First-principles data

crystal; symmetry; system; theory; result; experiment
orthorhombic Sb₂Se₃; Pnma; gap: HSE06, wavelength: 589, thickness: 500; r²SCAN+rVV10 with independent particles and HSE06's gap; electronic permittivity by independent particles 15.16; electronic permittivity 14.5 (Sb2S3 type, single crystal, in the basal plane, 90 K, infrared reflectivity)
Ni₄Mn₅F₁₈ (nickel manganese fluoride); P321; -; r²SCAN+U; "density 4.37 g/cm³; energy above competing phases 24 meV/atom"; -
Cs₃AgS₂ (cesium silver sulfide); R-3c; -; HSE06; calculated band gap 3.11 eV; -
intermetallic LaY₂Ir₉; R-3m; -; r²SCAN; magnetic moment 0.00 μB/atom; -
double perovskite Ba₂LuBiO₆; -; -; r²SCAN; "density 8.07 g/cm³; energy above competing phases -95 meV/atom; cohesive energy 5.45 eV/atom"; -
LiBiF₄ (lithium bismuth fluoride); I4₁/a; gap: HSE06, wavelength: 589, thickness: 500; r²SCAN with independent particles and HSE06's gap, at 589 nm; "refractive index at 589 nm, if that lies below the direct gap 1.71; birefringence at 589 nm, if that lies below the direct gap 0.021"; -
FrCeV₂O₇ (francium cerium vanadium oxide); R3m; -; r²SCAN; volume 21.5 Å³/atom; -
Tl₃NbO₄ (thallium niobium oxide); Imm2; -; HSE06; calculated band gap 3.57 eV; -
Ba₂Ge (barium germanide); Pnma; -; r²SCAN+rVV10; volume 38.1 Å³/atom; volume 38.42 Å³/atom (diffraction)
half-Heusler MgCuSb; F-43m; -; r²SCAN; bulk modulus 75 GPa; -
CaCu5-type YCo₅; -; -; r²SCAN; magnetic moment 1.32 μB/atom; saturation moment per atom 1.283 μB (powder, 4.24 K, magnetization in fields up to 70 kOe)
Ni₂CoGaSe₄ (nickel cobalt gallium selenide); P1; -; r²SCAN; "gain of a non-collinear order over the lowest collinear one 0.0 meV per magnetic atom; gain of a non-collinear order with the crystal held 0.0 meV per magnetic atom; gain of a non-coplanar order over the lowest flat or collinear one 0.0 meV per magnetic atom; gain of the lowest order found, collinear or not, over the try's own 0.0 meV per magnetic atom; net moment per magnetic atom with spins free to turn 0.00 μB; magnetisation with spins free to turn 0.00 T"; -
Cs₄Ni₃O₇ (cesium nickel oxide); C2; -; r²SCAN+U; density 4.85 g/cm³; -
RuO(SO4); C2/c; -; HSE06; calculated band gap 1.99 eV; -
LaAgOSe; P4/nmm; -; r²SCAN+D4; magnetic moment 0.00 μB/atom; -
LiZn₂InSe₄ (lithium zinc indium selenide); Pc; -; r²SCAN; "density 4.84 g/cm³; energy above competing phases 7 meV/atom; cohesive energy 3.07 eV/atom"; -